Computed values

r²SCAN gives Na2Pt2O3 (space group P4_12_12, no. 92) a V/N of 14.1 Å³ per atom.

r²SCAN predicts that Cs2Sn2O3 (space group I2_13, no. 199) has a V/N of 26.1 Å³ per atom. As measured, Cs2Sn2O3 (Pnma) has a volume of 26.63 Å³/atom (diffraction).

r²SCAN gives Ni2ZrAl (space group P6_3/mmc, no. 194) (non-spin-polarized) a V/N of 14.4 Å³ per atom.

r²SCAN gives CuCd7Rh15TiO32 (space group R3m) a V/N of 12.0 Å³ per atom.

r²SCAN predicts that SrCu3Zn2 (space group P6/mmm, no. 191) has a V/N of 16.6 Å³ per atom.

r2SCAN+rVV10 predicts that orthorhombic Ca2Si has a V/N of 27.2 Å³ per atom.

r²SCAN gives UCo2Ge2 (space group I4/mmm, no. 139) a V/N of 16.0 Å³ per atom. As measured, it has a volume of 15.81 Å³/atom (diffraction).

r²SCAN predicts that B4AsP3 (space group P3m1, no. 156) has a V/N of 12.2 Å³ per atom.